| crystal | symmetry | system | method | computed largest energy gap near the Fermi level [eV] | computed E_LUMO − E_HOMO [eV] | experimental value |
|---|---|---|---|---|---|---|
| GdBiO3 | Cm | N substituting for O (site 4 of 4), 8.33% N | GGA-PBEsol | 1.423 | 0.311 | undoped GdBiO3 (fluorite-type cubic, Fm-3m): band gap 2.25 eV (powder, UV-Vis diffuse reflectance) |